r2SCAN predicts that cubic CaCo2O4 (calcium cobalt oxide) (Fd-3m) has a lattice constant a of 8.434 Å, a density of 4.914 g/cm³ and a mean distance to the nearest neighbour of 1.971 Å.

PBE gives a 2D sheet of ScAsSe2Te a calculated band gap of 0.32 eV.

PBEsol predicts that rhombohedral ordered Mg0.5Cd0.5Ge0.5Si0.5O3 (R3) (-3% isotropic strain within the (0001) plane) (remark: doubtful) has a hole mass (harmonic mean over directions) of 1.633 m_e.

Tersoff (force field) predicts that 19H-SiC (P3m1) (+0.75% isotropic strain within the (11-20) plane) has a volume of 9.9 Å³ per atom. Experimentally, unstrained SiC (P3m1) has a volume of 10.34 Å³/atom (diffraction).

rSCAN predicts that trigonal AlScO3 (aluminum scandium oxide) (P3m1) (remark: doubtful: it includes the strain energy of another functional's geometry) has a formation energy of -3.45 eV per atom.

r2SCAN predicts that hexagonal ordered Ta0.2Nb0.8N (P-6m2) (+2% uniaxial strain parallel to [11-20]) has a mean transverse strain of -0.436 %.

revPBE gives hexagonal MnTe (manganese telluride) (P6_3/mmc) (under 2 GPa) a magnetic moment of 0.00 μB per atom.

HSE06 gives SiGe (Pmma) (-1.6% uniaxial strain along [001]) a calculated smallest direct gap of 1.071 eV.

RPBE predicts that a 2D sheet of ordered ZrS1.25Se0.75 (in-plane εxx = εyy = +0.8%) has a hole mass (harmonic mean over directions) of 0.199 m_e.

HSE06 predicts that CaPbTi2O6 (P4mm) has a calculated band gap of 3.05 eV.

RPBE+D3 gives rutile SnO2 a volume of 12.6 Å³ per atom. Measurements on SnO2 (P42/mnm) find a volume of 11.92 Å³/atom (diffraction).

PBE predicts that monoclinic ordered Ge0.25Si0.75O2 (C2/m) (+2% isotropic strain within the (100) plane) has an electron effective mass of 0.40 electron masses.

LDA predicts that thiospinel CoNi2S4 (Fd-3m) (+2% isotropic strain within the (100) plane) has a calculated band gap of 0.00 eV. When unstrained CoNi2S4 (spinel, Fd-3m) is measured, the band gap is 0 eV (metallic, no gap).

PBEsol gives B2 NiAl (Pm-3m) (-0.8% isotropic strain within the (111) plane) a density of states within about 0.2 eV of the Fermi level of 0.406 states/eV per atom, a mean Fermi velocity of 7.440 10⁵ m/s, an energy relative to the unstrained cell of 1.880 meV/atom and a mean in-plane stress, positive in tension of -3.133 GPa.

r2SCAN+rVV10 predicts that Pb4Al2TaNbO12 (I4/mmm) has a bulk modulus of 197 GPa.

LDA predicts that PdPtNi6 (P4/mmm) has a density of states within about 0.2 eV of the Fermi level of 1.699 states/eV per atom, a spin polarisation near the Fermi level of -62.00 % and a largest spin moment on one atom of 0.731 μB.